{"formula": "Sc2MoAl5", "sg": "I4mm", "xc": "HSE06 hybrid DFT", "mean density of states in a window of roughly ±0.2 eV centred on E_F [states/eV per atom]": 0.341}
{"formula": "GeIn2Te4", "sg": "R-3m", "xc": "optB88-vdW", "remark": "doubtful: it includes the strain energy of another functional's geometry", "formation enthalpy [eV per atom]": -0.20}
{"formula": "BaRuAs2", "sg": "R-3m", "xc": "r2SCAN+SOC", "average volume per atom [Å³ per atom]": 22.7}
{"formula": "LiZn2AlSe4", "sg": "I-4", "xc": "DD-RSH-CAM", "calculated E_g (direct) [eV]": 3.643}
{"formula": "Ba2CoSi", "sg": "R3m", "xc": "HSE06 hybrid DFT", "calculated energy gap [eV]": 0.00}
{"formula": "RbCdSbBr3Cl3", "sg": "P1", "xc": "rev-vdW-DF2", "remark": "doubtful: it includes the strain energy of another functional's geometry", "formation enthalpy [eV per atom]": -1.26}
{"formula": "ZrNiSi4", "sg": "R-3m", "xc": "r2SCAN+rVV10", "average volume per atom [Å³ per atom]": 15.5}
{"formula": "TiCoNiGa", "sg": "I-4m2", "case": "at 4 gigapascals", "xc": "r2SCAN meta-GGA", "lowest Γ-point phonon frequency excluding acoustic modes (imaginary reported as negative) [cm^-1]": 166.6}
{"formula": "H4GeNCl3", "sg": "R3", "case": "at 2 gigapascals", "xc": "rVV10", "calculated energy gap [eV]": 1.16}
{"formula": "CoAsO4", "sg": "C2/m", "xc": "r2SCAN+D3(BJ)", "lattice parameter a [Å]": 10.21, "unit-cell edge length b [Å]": 2.824, "lattice parameter c [Å]": 4.839, "ρ [g/cc]": 5.321, "mean nearest-neighbour distance [Å]": 1.849, "As–neighbour distance averaged over the 6 closest atoms [Å]": 1.862}
{"formula": "cupric oxide", "sg": "I41/a", "xc": "PBEsol+DMFT", "maximum long-time d-shell magnetic moment in the paramagnetic phase [Bohr magnetons]": 0.058, "instantaneous d-shell moment (maximum over sites) [Bohr magnetons]": 0.893}
{"formula": "Lu3FeSb", "sg": "Pm-3m", "xc": "DFT (PBEsol)", "formation enthalpy [eV per atom]": -0.18}
{"formula": "Zr3Pb", "sg": "Cmcm", "xc": "r2SCAN meta-GGA", "remark": "without LO-TO splitting", "highest optical phonon frequency at Γ [cm^-1]": 197}
{"formula": "VCu", "sg": "Pm-3m", "xc": "WC", "calculated energy gap [eV]": 0.00}
{"formula": "aluminum arsenate", "sg": "I41md", "xc": "TASK", "electron effective mass m* [m0]": 0.37}
{"formula": "YHfPdCu", "sg": "F-43m", "xc": "HSE06 hybrid DFT", "formation enthalpy [eV per atom]": -0.43}
{"formula": "TaNb3As2P2", "sg": "Cm", "case": "-1.2% (001) biaxial strain", "xc": "r2SCAN meta-GGA", "remark": "without LO-TO splitting", "highest optical phonon frequency at Γ [cm^-1]": 394}
{"formula": "NiO", "sg": "R-3m", "case": "-3% uniaxial strain along [1-100], other dimensions held", "xc": "PBEsol+SOC", "calculated energy gap [eV]": 0.67, "experiment": "unstrained NiO (R-3m): band gap = 4.0 eV (powder, O K-edge x-ray emission and absorption)"}
{"formula": "ZnIn2Se4", "sg": "P-42m", "xc": "r2SCAN+D4", "electron effective mass m* [m0]": 0.15}
{"formula": "PbLu2O4", "sg": "Cmcm", "xc": "r2SCAN meta-GGA", "orientationally averaged effective hole mass (harmonic average) [m0]": 0.964, "highest Γ-point phonon frequency of the simulation cell [cm^-1]": 553.2}
{"formula": "BaCuGaGe2", "sg": "I-4m2", "case": "constrained to the BaAgGaGe2 lattice", "xc": "HSEsol", "calculated energy gap [eV]": 0.00}
{"formula": "In4N2PSb", "sg": "P3m1", "case": "-2% (0001) biaxial strain", "xc": "GAM", "remark": "doubtful", "E_strained − E_unstrained [meV per atom]": 5.770}
{"formula": "calcium indate", "sg": "P21/m", "xc": "rMS-RPBEl", "electron effective mass m* [m0]": 0.33}
{"formula": "BaMgPt2Si", "sg": "I-4m2", "xc": "PET-MAD-S 1.6 (machine-learned potential)", "formation enthalpy [eV per atom]": -0.89}
{"formula": "ordered AlP0.5Sb0.5", "sg": "P3m1", "case": "+3% equibiaxial strain in (0001), other strain components zero", "xc": "r2SCAN meta-GGA", "E_strained − E_unstrained [meV per atom]": 21.80, "mean in-plane stress (negative in compression) [GPa]": 4.413}
{"formula": "Zr2Ta2Rh", "sg": "I4/mmm", "xc": "HSE06 hybrid DFT", "calculated energy gap [eV]": 0.00}
{"formula": "Hf2Ag", "sg": "I4/mmm", "case": "constrained to the Ti2Ag lattice", "xc": "BEEF-vdW", "calculated energy gap [eV]": 0.00}
{"formula": "Si3C", "sg": "Imm2", "case": "-4.5% (001) biaxial strain", "xc": "GFN1-xTB (tight binding)", "mean density of states in a window of roughly ±0.2 eV centred on E_F [states/eV per atom]": 0.278, "E_strained − E_unstrained [meV per atom]": 47.80, "mean in-plane stress (negative in compression) [GPa]": -10.52}
{"formula": "Nb2WB6", "sg": "R-3m", "xc": "r2SCAN meta-GGA", "average volume per atom [Å³ per atom]": 9.1}
{"formula": "IrRh3", "sg": "Pm-3m", "xc": "r2SCAN+rVV10", "formation enthalpy [eV per atom]": -0.01}
{"formula": "GaAlNP", "sg": "P3m1", "xc": "r2SCAN meta-GGA", "average volume per atom [Å³ per atom]": 15.5}
{"formula": "ordered Sn0.125Ge0.625Si0.25", "sg": "Cmm2", "xc": "r2SCAN meta-GGA", "distance from Ge to its farthest first-shell neighbor [Å]": 2.580}